orthorhombic HfTi₂VSe₈ (Pmmm) | r2SCAN meta-GGA | theoretical band gap 0.00 eV
orthorhombic ditantalum pentoxide (Ta₂O₅) (Cmmm), +1.5% axial strain in the [100] direction | DFT (PBEsol) | theoretical band gap 2.04 eV; vs measured: unstrained Ta2O5 (phase not stated): band gap 3.9 eV
rhombohedral Cs₂Pb₂Br₃Cl₃ (R-3m), +2% equibiaxial strain in (0001) | HSE06@PBE | theoretical band gap 2.19 eV; vs measured: unstrained CsPbBr1.5Cl1.5 (alloy, Pnma): band gap 2.6 eV (diffuse reflectance)
trigonal HfZrSnSe₆ (P3m1), -1% equibiaxial strain in (0001) | PBE0@PBE | theoretical band gap 1.59 eV
rhombohedral LuAuPF (R3m) | DFT (PBE) | theoretical band gap 0.00 eV
rhombohedral SnTi₅N₈ (R-3m), keeping the SnGe₅N₈ lattice | GLLB-SC | theoretical band gap 1.99 eV
monoclinic Co₂NiAl₄ (Cm) | WC | theoretical band gap 0.00 eV
LaZn2AlAs (P4/nmm), on the lattice of LaZn2InAs | DFT (PBEsol) | theoretical band gap 0.00 eV
Pt2Se3Te (P-3m1), -1% biaxial strain in the (0001) plane | PBE+D3(BJ) | theoretical band gap 0.00 eV
Si2GeO6 (C222) | HSE06@PBE | theoretical band gap 6.36 eV
cubic Li₈S₃O (Pm-3m), +1.5% equibiaxial strain in (001) | DFT (PBE) | theoretical band gap 2.95 eV
monoclinic VTi₂ZrN₄ (P2/m) | DFT (PBE) | theoretical band gap 0.00 eV